First-principles data

Calculations on MnRhAs₂ (manganese rhodium arsenide) (No. 164) with r²SCAN yield a mean Bader basin volume (Mn) of 11.6 Å³, a mean Bader basin volume (Rh) of 16.2 Å³ and a mean Bader basin volume (As) of 20.2 Å³.

With r²SCAN, we obtain for the Ca-Ag-Al compound Ca₂AgAl (No. 123) a resistivity times mean free path along worst axis of 12.5 ×10⁻¹⁶ Ω m².

With r²SCAN, we obtain for the Ti-Ta-Mn compound TiTaMn₂ (No. 123) a sizes of spin moments (with spin-orbit coupling, Ti) of 0.38 μB, a sizes of spin moments (with spin-orbit coupling, Ta) of 0.22 μB, a sizes of spin moments (with spin-orbit coupling, Mn) of 0.75 μB and a net spin moment (with spin-orbit coupling) of 0.62 μB per formula unit.

Calculations on BiInS₃ (bismuth indium sulfide) (No. 11) with GW (G0W0 from r2SCAN) yield a calculated least direct gap of 2.29 eV, a quasiparticle weight at valence top of 0.76, a quasiparticle weight at conduction bottom of 0.79, a calculated band gap with spin-orbit coupling of 1.56 eV and a calculated least direct gap with spin-orbit coupling of 1.72 eV. When BiInS3 (Pnma) is measured, the band gap is 1.3 eV (film, 500 nm, optical absorption).

Calculations on Ru2GeSi (P4/mmm) with r²SCAN yield a permittivity at 633 nm (ε1) of 6.4 and a permittivity at 633 nm (ε2) of 13.

With r2SCAN+rVV10, we obtain for CsKNaI₃ (cesium potassium sodium iodide) (No. 11) a mean Bader basin volume (Cs) of 42.2 Å³, a mean Bader basin volume (K) of 23.2 Å³, a mean Bader basin volume (Na) of 10.4 Å³ and a mean Bader basin volume (I) of 60.9 Å³.

With r2SCAN+rVV10, we obtain for LaBr₂Cl (No. 11) an energy above hull of 0.0 meV/atom, a cohesive energy of 4.62 eV/atom and a density of 4.75 g/cm³.

With r²SCAN, we obtain for the La-Mg-Pt-Cu compound La₃Mg₃Pt₂Cu (No. 189) a resistivity times mean free path along worst axis of 24.2 ×10⁻¹⁶ Ω m².